Simulation summary

crystal & space group & functional & result & experiment \\
\hline
Cd6SSe4Te & P3m1, no. 156 & PET-OMat-S (machine-learned potential) & elastic stiffness constant C44 13.07 GPa; ν (Hill average) 0.342; longitudinal wave speed cL in a polycrystal 3.483 km/s; polycrystalline shear wave velocity 1.705 km/s; Debye temperature derived from elastic moduli 183.0 K & - \\
As5In6P & P3m1, no. 156 & PET-OMAD-S (machine-learned potential) & elastic stiffness constant C44 22.78 GPa; ν (Hill average) 0.294; calculated Vickers hardness (empirical relation) 3.982 GPa; longitudinal wave speed cL in a polycrystal 4.069 km/s; polycrystalline shear wave velocity 2.199 km/s; Debye temperature derived from elastic moduli 241.3 K & - \\
C2N3Ta5 & R-3m, no. 166 & PET-OMat-S (machine-learned potential) & elastic stiffness constant C44 144.0 GPa & - \\
Ca2O6TiZr & P4/mmm, no. 123 & rigid-ion Morse (force field) & elastic stiffness constant C44 81.18 GPa & - \\
NbP & I4_1md, no. 109 & MACE-MPA-0 (machine-learned potential) & elastic stiffness constant C44 97.80 GPa; ν (Hill average) 0.271; longitudinal wave speed cL in a polycrystal 7.242 km/s; polycrystalline shear wave velocity 4.058 km/s; Debye temperature derived from elastic moduli 538.8 K & C44 = 109 GPa (tetragonal non-centrosymmetric, single crystal, 77 K, ultrasound pulse-echo) \\
Al3Pd4Sn & R3, no. 146 & PET-MAD-S 1.6 (machine-learned potential) & elastic stiffness constant C44 51.90 GPa; ν (Hill average) 0.325; longitudinal wave speed cL in a polycrystal 5.016 km/s; polycrystalline shear wave velocity 2.552 km/s; Debye temperature derived from elastic moduli 342.1 K & - \\
CMo3N3Ti & P3m1, no. 156 & PET-MAD-S 1.6 (machine-learned potential) & elastic stiffness constant C44 175.4 GPa; ν (Hill average) 0.246; longitudinal wave speed cL in a polycrystal 7.617 km/s; polycrystalline shear wave velocity 4.418 km/s; Debye temperature derived from elastic moduli 676.0 K & - \\
O2PbSTi & P4/mmm, no. 123 & MACE-MPA-0 (machine-learned potential) & elastic stiffness constant C44 35.60 GPa; ν (Hill average) 0.270; longitudinal wave speed cL in a polycrystal 5.304 km/s; polycrystalline shear wave velocity 2.979 km/s; Debye temperature derived from elastic moduli 394.6 K & - \\